DFT results

[PBE+D3(BJ)] CdI2-type SnSe2: unit-cell parameter a = 3.840 angstrom, c-axis lattice parameter = 6.009 angstrom, D_calc = 5.988 g/cc, mean nearest-neighbor separation = 2.730 angstrom [measured: a = 3.83 Å (CdI2-type layered, single crystal, HRTEM), density 6.01 g/cm³ (trigonal)]
[r²SCAN] rhombohedral Na3SbSeS3 in R3m: unit-cell parameter a = 10.08 angstrom, c-axis lattice parameter = 6.560 angstrom, D_calc = 3.159 g/cc, mean nearest-neighbor separation = 2.577 angstrom, distance from sulfur to the closest atom in its first coordination shell = 2.341 angstrom, largest S–ligand distance in the first coordination shell = 2.341 angstrom
[PBEsol] rhombohedral Pb2SSe in R-3m: unit-cell parameter a = 4.244 angstrom, c-axis lattice parameter = 20.79 angstrom, D_calc = 8.073 g/cc, mean nearest-neighbor separation = 2.982 angstrom, distance from selenium to the closest atom in its first coordination shell = 3.041 angstrom, largest Se–ligand distance in the first coordination shell = 3.041 angstrom
[PBE] cubic TaNb in Pm-3m: unit-cell parameter a = 3.313 angstrom, D_calc = 12.51 g/cc, mean nearest-neighbor separation = 2.869 angstrom
[PBEsol] tetragonal NiW in P4/mmm: unit-cell parameter a = 2.650 angstrom, c-axis lattice parameter = 3.690 angstrom, D_calc = 15.55 g/cc, mean nearest-neighbor separation = 2.629 angstrom, distance from nickel to the closest atom in its first coordination shell = 2.629 angstrom, largest Ni–ligand distance in the first coordination shell = 2.650 angstrom
[r²SCAN] hexagonal Zr4Al3C6 in P63/mmc, at 10 GPa: unit-cell parameter a = 3.302 angstrom, c-axis lattice parameter = 32.50 angstrom, D_calc = 5.603 g/cc, mean nearest-neighbor separation = 2.138 angstrom, distance from carbon to the closest atom in its first coordination shell = 1.907 angstrom, largest C–ligand distance in the first coordination shell = 2.365 angstrom
[PBE] rhombohedral Cd4SSeTe2 in R3m, +3% biaxial strain in the (0001) plane: unit-cell parameter a = 4.621 angstrom, c-axis lattice parameter = 42.99 angstrom, D_calc = 5.112 g/cc, mean nearest-neighbor separation = 2.724 angstrom, distance from tellurium to the closest atom in its first coordination shell = 2.847 angstrom, largest Te–ligand distance in the first coordination shell = 2.861 angstrom
[PBE] orthorhombic PbZrO3 in Amm2: unit-cell parameter a = 4.163 angstrom, lattice constant b = 5.924 angstrom, c-axis lattice parameter = 6.082 angstrom, D_calc = 7.669 g/cc, mean nearest-neighbor separation = 2.110 angstrom [measured: a = 4.134, b = 5.89, c = 5.897 Å (diffraction, on the paper's own axes); PbZrO3 (Pbam): density 8.3 g/cm³]
[r²SCAN] tetragonal Pb2HfSnO6 in I4mm: unit-cell parameter a = 5.807 angstrom, c-axis lattice parameter = 8.265 angstrom, D_calc = 9.625 g/cc, mean nearest-neighbor separation = 2.144 angstrom
[PBE] orthorhombic SnWO5 in Pmn21, -1.5% uniaxial strain along [100]: unit-cell parameter a = 3.759 angstrom, lattice constant b = 3.896 angstrom, c-axis lattice parameter = 13.79 angstrom, D_calc = 6.290 g/cc, mean nearest-neighbor separation = 1.897 angstrom, distance from tin to the closest atom in its first coordination shell = 1.958 angstrom
[PBEsol] monoclinic Y3Sc2InN6 in P2/m, -1.5% uniaxial strain along [100]: unit-cell parameter a = 5.659 angstrom, lattice constant b = 3.346 angstrom, c-axis lattice parameter = 8.177 angstrom, D_calc = 5.959 g/cc, mean nearest-neighbor separation = 2.311 angstrom, distance from scandium to the closest atom in its first coordination shell = 2.281 angstrom
[PBEsol] orthorhombic InAlPSb in Pmm2, -3% uniaxial strain along [001]: unit-cell parameter a = 4.248 angstrom, lattice constant b = 4.319 angstrom, c-axis lattice parameter = 5.828 angstrom, D_calc = 4.575 g/cc, mean nearest-neighbor separation = 2.516 angstrom, distance from phosphorus to the closest atom in its first coordination shell = 2.432 angstrom
[PBE] Lu2TaNbO8 in P2, -2.4% biaxial strain in the (010) plane: unit-cell parameter a = 4.967 angstrom, lattice constant b = 5.716 angstrom, c-axis lattice parameter = 5.139 angstrom, D_calc = 8.600 g/cc, mean nearest-neighbor separation = 1.960 angstrom, distance from niobium to the closest atom in its first coordination shell = 1.862 angstrom
[PBE] tetragonal GeSi2 in I-4m2, +2% uniaxial strain along [001]: unit-cell parameter a = 3.910 angstrom, c-axis lattice parameter = 16.96 angstrom, D_calc = 3.299 g/cc, mean nearest-neighbor separation = 2.405 angstrom, distance from silicon to the closest atom in its first coordination shell = 2.388 angstrom, largest Si–ligand distance in the first coordination shell = 2.427 angstrom
[LDA] Ge9Sn2Si in Cm, +0.75% uniaxial strain along [001]: unit-cell parameter a = 7.041 angstrom, lattice constant b = 12.17 angstrom, c-axis lattice parameter = 7.087 angstrom, D_calc = 5.340 g/cc, mean nearest-neighbor separation = 2.443 angstrom, distance from tin to the closest atom in its first coordination shell = 2.577 angstrom
[PBEsol] CuMnSb in I-4m2, +2% uniaxial strain along [001]: unit-cell parameter a = 4.213 angstrom, c-axis lattice parameter = 6.057 angstrom, D_calc = 7.421 g/cc, mean nearest-neighbor separation = 2.594 angstrom, distance from antimony to the closest atom in its first coordination shell = 2.594 angstrom, largest Sb–ligand distance in the first coordination shell = 2.594 angstrom